Simulation summary

| crystal | space group | theory | remark | result | observed |
|---|---|---|---|---|---|
| L21 MgNi2Sn | - | r2SCAN with spin–orbit coupling | not checked against measurements | total EPC strength λ 0.337; transport electron-phonon coupling constant λtr 0.384; logarithmically averaged phonon energy ħω_log 12.9 meV | - |
| NiAs-type IrSn | - | RPBE | not checked against measurements | total EPC strength λ 0.338; transport electron-phonon coupling constant λtr along a 0.325; λtr,c 0.403; logarithmically averaged phonon energy ħω_log 9.50 meV | - |
| NbRh3 | P63/mmc | PBEsol | not checked against measurements | total EPC strength λ 0.267; transport electron-phonon coupling constant λtr along a 0.257; λtr,c 0.268; logarithmically averaged phonon energy ħω_log 21.8 meV | - |
| Ag1 Ca1 | Cmcm | RPBE | not checked against measurements | total EPC strength λ 0.221; transport electron-phonon coupling constant λtr along a 0.214; electron–phonon transport coupling parameter λtr for current along b 0.206; λtr,c 0.195; logarithmically averaged phonon energy ħω_log 9.30 meV | - |
| hcp calcium | - | r²SCAN | not checked against measurements | total EPC strength λ 0.143; transport electron-phonon coupling constant λtr along a 0.123; λtr,c 0.131; logarithmically averaged phonon energy ħω_log 10.5 meV | - |
| L12 Ag3In | - | r2SCAN with spin–orbit coupling | not checked against measurements | total EPC strength λ 0.363; transport electron-phonon coupling constant λtr 0.368; logarithmically averaged phonon energy ħω_log 8.46 meV | - |
| dirhodium phosphide (Rh2P) | Fm-3m | RPBE | not checked against measurements | total EPC strength λ 0.184; transport electron-phonon coupling constant λtr 0.171; logarithmically averaged phonon energy ħω_log 18.5 meV | - |
| C15 Al2Sc | Fd-3m | RPBE | not checked against measurements | total EPC strength λ 0.262; transport electron-phonon coupling constant λtr 0.277; logarithmically averaged phonon energy ħω_log 24.3 meV | - |
| Al3 Cu2 | P-3m1 | r²SCAN | not checked against measurements | total EPC strength λ 0.230; transport electron-phonon coupling constant λtr along a 0.233; λtr,c 0.237; logarithmically averaged phonon energy ħω_log 22.0 meV | - |
| Rh1 Ti2 | I4/mmm | r2SCAN with spin–orbit coupling | not checked against measurements | total EPC strength λ 0.161; transport electron-phonon coupling constant λtr along a 0.143; λtr,c 0.158; logarithmically averaged phonon energy ħω_log 24.7 meV | - |
| Al3 Zr4 | P6/mmm | r2SCAN with spin–orbit coupling | not checked against measurements | total EPC strength λ 0.300; transport electron-phonon coupling constant λtr along a 0.297; λtr,c 0.336; logarithmically averaged phonon energy ħω_log 19.9 meV | - |
| copper disulfide (CuS2) | Pnnm | RPBE | not checked against measurements | total EPC strength λ 0.493; transport electron-phonon coupling constant λtr along a 0.587; electron–phonon transport coupling parameter λtr for current along b 0.535; λtr,c 0.577; logarithmically averaged phonon energy ħω_log 14.0 meV | CuS2 (Pa-3): electron–phonon coupling constant = 0.47 (by McMillan's formula, from Tc and the Debye temperature) |